First-principles data

formula & space group & case & observed & functional & remark & calculated direct gap E_g,dir [eV] \\
\hline
Al3AsSb2 & Imm2 & (010) surface, 6.4 Å film & - & PBE+D3(BJ) & - & 0.359 \\
rhombohedral AlLaO3(11-20) & R-3c & 8.0 Å film & bulk AlLaO3 (perovskite, R-3c): band gap = 5.6 eV & PBE0 & - & 6.118 \\
β-Ga2Se3(010) & Cc & 5.8 Å film & bulk Ga2Se3 (β, Cc): band gap = 1.98 eV (300 K, electrical) & DFT (LDA) & - & 1.566 \\
GeHfO4(001) & P2/c & 7.4 Å film & - & HSEsol & - & 4.279 \\
CuPt-ordered GaInP2(11-20) & R3m & 4.0 Å film & bulk GaInP2 (R3m): band gap = 1.8 eV (spontaneously ordered sample, approximate value) & PBE0@PBE & - & 3.494 \\
α-cristobalite-like CO2 & - & - & - & HSE06@PBE & - & 9.195 \\
Ga4SSeTe2 & Pm & two-dimensional structure, 1 layer & - & HSE06@PBE & - & 2.114 \\
cubic InN(110) & - & 3.6 Å film & bulk InN (zincblende, F-43m): band gap = 0.61 eV (direct) & DFT (LDA) & - & 1.248 \\
B2Ba2CaO6(100) & C2/m & 12.6 Å film & - & AM05 & doubtful & 3.864 \\
rock-salt KCl & Fm-3m & (110) surface, 8.8 Å film & bulk KCl (Fm-3m): optical gap = 7.8 eV (lowest absorption peak) & DFT (LDA) & - & 4.712 \\
Ge2SeSn2Te3(010) & Cm & 10.8 Å film & - & DFT (LDA) & - & 0.657 \\
In2SSe & P63mc & two-dimensional structure, 2 layers & - & PBE+D3(BJ) & - & 1.253 \\
PtSSe & P21/m & two-dimensional structure, 2 layers & - & PBE+D3(BJ) & - & 0.953 \\
MgCd3O4 & Amm2 & - & - & DFT-PBE & - & 0.360 \\
Sn2Si3C4Ge & P3m1 & (11-20) surface, 3.4 Å film & - & DFT-PBE & - & 0.895 \\
stibnite S3Sb2 & Pnma & two-dimensional structure, 1 layer & bulk S3Sb2 (Pnma): smallest direct gap = 1.72 eV (single crystal, optical absorption) & r²SCAN+D3(BJ) & - & 1.722 \\
CaSrF4 & R-3m & - & - & HSE06@PBE & - & 9.311 \\
S4SnZr(110) & Imma & 10.2 Å film & - & DFT-PBEsol & - & 1.126 \\
SSb4Se5 & Pmn21 & two-dimensional structure, 2 layers & - & HSE06@PBE & - & 1.478 \\
Ge2SSe & Pmc21 & - & Ge2SSe (alloy, Pnma): smallest direct gap = 1.38 eV (polarised absorption and photoreflectance) & rVV10 & - & 1.264 \\
SnSSe & Cm & sheet, 1 layer & - & PBE+D3 & - & 0.951 \\
GeMgN2 & R3m & - & GeMgN2 (Pna21): band gap = 4.28 eV (film, optical transmittance) & HSE06@PBE & - & 1.501 \\
β-BrNZr & - & - & - & DFT (LDA) & - & 1.974 \\
AsGeSe & Pnna & two-dimensional structure, 3 layers & - & HSE06@PBE & - & 2.593 \\
OZn(100) & P42/mnm & 11.1 Å film & bulk OZn (hexagonal, P63mc): band gap = 3.35 eV & DFT-PBE & - & 1.041 \\
AlN2Sc(11-20) & R-3m & 7.6 Å film & - & SCAN & - & 1.185 \\
MgS2(11-20) & R-3m & 10.0 Å film & - & DFT (r2SCAN) & - & 1.581 \\
Ge2SSe3Sn2 & Pm & - & - & GLLB-SC & - & 1.429 \\
HfSSe & P3m1 & - & - & HSE06@PBE & - & 2.531 \\
GaAlNP & P3m1 & (11-20) surface, 7.0 Å film & - & DFT (r2SCAN) & - & 1.483 \\
BiSbSnTe4 & R3m & two-dimensional structure, 1 layer & - & HSE03 & - & 1.013 \\
GeO6Se2 & P21/c & - & band gap = 5.27 eV (powder, optical diffuse reflectance) & DFT (LDA) & - & 4.036 \\